tetragonal SnMg₄Sb (space group P4/mmm, no. 123), (101) facet, 11.8 Å film / PET-OMat-S (machine-learned potential) / surface energy σ 0.36 J/m^2
In3GaAl4N8 (space group Pm) / hybrid DFT (HSE06) / calculated largest energy gap near the Fermi level 2.684 eV / calculated energy gap between occupied and unoccupied states 2.684 eV
Ba2Pd6GaAs (space group R-3m) / PET-MAD-S 1.6 (machine-learned potential) / C44 16.90 GPa / Poisson's ratio (Hill) 0.389 / isotropic aggregate VP 3.871 km/s / polycrystalline transverse sound velocity 1.648 km/s / ΘD (elastic) 198.2 K
tetragonal SrTiO3 (space group I4/mcm), N substituting for O (6-fold site), 16.7% N / LAK / calculated largest energy gap near the Fermi level 0.936 eV / calculated energy gap between occupied and unoccupied states 0.000 eV; vs expt.: undoped SrTiO3 (perovskite, I4/mcm): band gap 3.22 eV (single crystal, 8 K, photoluminescence)
orthorhombic Pd₂CaSrO₆ (space group Amm2, no. 38) / hybrid DFT (HSE06) / calculated band gap 2.23 eV
tetragonal MoTa (space group P4/nmm, no. 129), (100) facet, 4.8 Å film / vdW-DF3-opt1 (remark: doubtful) / electronic density of states near the Fermi level (within about 0.2 eV) 1.203 states/eV per atom
orthorhombic Ba₅P₄ (space group Cmce, no. 64), Cs substituting for Ba (14-fold site), 1 in 20 / r2SCAN+D4 / substitutional energy 1.85 eV
rhombohedral In₄CdP₄Se (space group R3m, no. 160) / DFT (r2SCAN) / calculated band gap 0.87 eV
tetragonal ZnScMg₂ (space group P4mm, no. 99) / DFT (PBEsol) (remark: without LO-TO splitting) / ω_max(Γ) 239 1/cm
monoclinic Bi₂SrO₄ (space group C2/m, no. 12), Rh substituting for Bi (site 2 of 2), 1 in 8 / rVV10 (remark: doubtful) / calculated largest energy gap near the Fermi level 0.588 eV
Cu₇Ag, (100) slab, about 7 Å thick / mBEEF (remark: doubtful) / work function φ 4.43 eV
Mo₄Zr, (100) slab, about 7 Å thick ({210} on the underlying cubic axes), with Nb for the outermost Mo / optPBE-vdW / calculated band gap 0.00 eV
orthorhombic TlKSe₃ (space group Cmc2₁, no. 36), (110) facet, 12.0 Å film / DFT (PBEsol) / IP 4.67 eV
rhombohedral ScO (space group R3̄m, no. 166) / MACE-MPA-0+D3(BJ) (machine-learned potential) / cell volume per atom 14.4 Å³/atom
MnIr2Al4, (0001) film, about 13 Å thick (on the ordered crystal's own axes), with Sn for the outermost Al / DFT (PBEsol) / work function φ 4.46 eV
trigonal PbZr₂Ba₃O₉ (space group P3̄m1, no. 164), Ta substituting for Zr, 1 in 6 / DFT (PBEsol) / substitutional energy 1.56 eV
orthorhombic IrTi₃O (space group Cmcm, no. 63), (110) facet, 5.7 Å film / r2SCAN+rVV10 / electronic density of states near the Fermi level (within about 0.4 eV) 0.646 states/eV per atom
hexagonal NbHfN₂ (space group P6̄m2, no. 187), Bi substituting for Nb (site 1 of 2), 1 in 12 / hybrid DFT (HSE06) / substitutional energy 6.91 eV
tetragonal Ga₂Ru₂Sc (space group P4/mbm, no. 127), neutral antisite Sc on the Ga sublattice, 30-atom cell / EV93 / electronic density of states near the Fermi level (within about 0.4 eV) 0.449 states/eV per atom
MgRh6SiAs3 (space group P-6m2) / r2SCAN-L (remark: doubtful: it includes the strain energy of another functional's geometry) / ΔEf -0.58 eV/atom
Ti2TaAl3 (space group Cmmm), (010) surface, 5.9 Å film / DFT (r2SCAN) / average distance from each atom to its closest neighbor 2.795 angstrom / distance between the top and bottom atomic planes of the slab 3.960 angstrom / shortest interatomic distance 2.781 angstrom
monoclinic TiZr₂GeO₈ (space group C2/m, no. 12), neutral antisite Ge on the Zr sublattice, 36-atom cell / hybrid DFT (HSE06) / average nearest-neighbor outward relaxation at the defect site -0.147 angstrom / maximum host-atom displacement 0.173 angstrom
Nb2Se3 (space group P3m1), sheet, 1 layer / rMS-RPBEl (remark: doubtful: it includes the strain energy of another functional's geometry) / ΔEf -0.77 eV/atom
tetragonal ZnAu₆Nb (space group P4/mmm, no. 123) / DFT (PBEsol) / cell volume per atom 16.8 Å³/atom
monoclinic CoZr₃Si₃ (space group C2/m, no. 12), Ta substituting for Zr (7-fold site), 1 in 18 / hybrid DFT (HSE06) / substitutional energy 1.10 eV
Rb2NiSb2 (space group Cmcm), (100) surface, 14.7 Å film / DFT (r2SCAN) / surface energy σ 0.24 J/m^2
MgZn3S4 (space group Pmm2), Se substituting for S (next to 2 Mg and 2 Zn), 1 in 16 / hybrid DFT (HSE06) / a 3.883 angstrom / b-axis lattice constant 7.788 angstrom / unit cell dimension c 5.498 angstrom / doped-site bond distance d_avg, averaged over the 4 nearest neighbours 2.482 angstrom / lattice volume change on a per-atom basis 0.874 %
orthorhombic BiAuCs₂ (space group Cmcm, no. 63), P substituting for Bi, 1 in 8 / hybrid DFT (HSE06) / calculated largest energy gap near the Fermi level 1.358 eV / calculated energy gap between occupied and unoccupied states 1.358 eV
tetragonal GaLa₃O (space group P4/mmm, no. 123) / OFR2 (remark: doubtful: it includes the strain energy of another functional's geometry) / ΔEf -1.39 eV/atom
tetragonal Cu₂CaGeSe₄ (space group I4̄2m, no. 121), (100) facet, 9.1 Å film / HSE12s / calculated band gap 1.88 eV
NiPd₂, (001) slab, about 12 Å thick ({110} on the underlying cubic axes), with Pt for the outermost Pd / DFT (LDA) / magnetic moment per atom 0.50 Bohr magnetons per atom
VTaO4 (space group P2/c) / TPSSh (remark: doubtful) / calculated largest energy gap near the Fermi level 1.531 eV